rhombohedral Ac2CCl2 (R-3m) by r²SCAN+D4 -> electron DOS mass 2.10 m₀, minimum energy separation to the next conduction band for states near the CBM 2.30 eV, electron effective mass in the lightest direction 0.48 m₀, maximum directional electron effective mass 4.42 m₀, energy separation to the next conduction band at the CBM 2.78 eV, hole DOS mass 6.52 m₀
tetragonal Ni2Si2Zr (I4/mmm) by r²SCAN, for the best-conducting or the mean polarisation (remark: above a zero of ε1 at 1.88 eV that is too damped to count) -> lowest plasmon energy for the electric field along the most conductive direction or averaged over directions 18.60 eV
rhombohedral AgO3Ta (R-3c), temperature: 300 by Boltzmann equation in PET-MAD, on a structure that the potential relaxed and DFT didn't -> directionally averaged lattice contribution to the thermal conductivity at 300 K (MLFF + BTE) 6.07 W m⁻¹ K⁻¹, largest eigenvalue of the κ_l tensor at 300 K (MLIP + BTE) 6.40 W m⁻¹ K⁻¹, lowest principal lattice thermal conductivity (LTC) at 300 K from a phonon BTE calculation with a machine learning potential (MLP) 5.90 W m⁻¹ K⁻¹, κ_L,max/κ_L,min at 300 K (MLIP, BTE) 1.08, mean lattice contribution to the thermal conductivity at 300 K with all elements monoisotopic (Boltzmann equation, machine-learnt potential) 6.08 W m⁻¹ K⁻¹, average phonon linewidth as a percentage of frequency at 300 K from a BTE calculation with a machine learning potential (MLP) 3.6 %
triclinic K2SnTe5Zr (P-1) by r²SCAN+rVV10 -> density 4.86 g/cm^3, formation energy ΔE_cp relative to the most competing phases 69 meV atom⁻¹, energy of cohesion 3.49 eV/atom
tetragonal GeInLiTe4 (I-4) by HSE06 -> calculated band-gap energy 1.48 eV
cubic BaSn (Pm-3m) by r²SCAN -> volume 38.2 Å3/atom; vs lab value: BaSn (Cmcm): volume = 38.53 Å³/atom (diffraction)
rhombohedral F8H3N (R3m) by BSE on r²SCAN -> nitrogen K-edge XANES linear dichroic signal 10.301 Mb, E_CBM − E_peak for the first N K-edge XANES peak (BSE) 8.2 eV
rhombohedral Br6K3Sb (R-3) by r²SCAN+rVV10 -> density 3.22 g/cm^3, energy of cohesion 2.89 eV/atom
tetragonal GeHoPd5 (P4/mmm) by r²SCAN -> density 10.84 g/cm^3, formation energy ΔE_cp relative to the most competing phases 107 meV atom⁻¹, density of states at the Fermi level 0.19 per eV per atom
monoclinic BiNbO5Pt (Pm) by HSE06 -> calculated band-gap energy 2.44 eV
tetragonal LiSn4Tc (I4/mcm) by r²SCAN+rVV10, for the best-conducting or the mean polarisation -> lowest plasmon energy for the electric field along the most conductive direction or averaged over directions 15.50 eV
cubic CsSnCl3 (Pm-3m) by r²SCAN -> E_f -1.64 eV/atom
orthorhombic ClFHK (Ima2) by HSE06 -> calculated band-gap energy 6.53 eV
CaCl2-type Br2Ca (Pnnm) by rev-vdW-DF2 -> volume 32.1 Å3/atom; vs lab value: volume = 32.74 Å³/atom (diffraction)
tetragonal Au3TaTe4 (I-42m) by r²SCAN+rVV10 -> magnetic moment per atom 0.00 Bohr magnetons per atom
cubic Mo3O8Zn2 (P213) by r²SCAN with independent particles and HSE06's gap -> IPA optical dielectric constant 7.23, polarization-dependent absorption edge shift 0.00 eV, theoretical maximum solar cell efficiency for a film 500 nm thick 15.8 %, optical absorption coefficient α at 589 nm 0.00 per μm